Computed values

ZnGeN2 in P3m1
functional: AM05
average volume per atom: 12 Å^3/atom
observed: ZnGeN2 (Pna21): volume 11.40 Å³/atom (diffraction)

Hf2Ti3SiCN3 in Imm2
functional: PET-OMAD-S (machine-learned potential)
average volume per atom: 13 Å^3/atom

Mg3SnSe2Te2 in Pmmm
functional: r²SCAN
average volume per atom: 25 Å^3/atom

wurtzite SnC, initialized in the wurtzite phase
functional: r²SCAN
average volume per atom: 16 Å^3/atom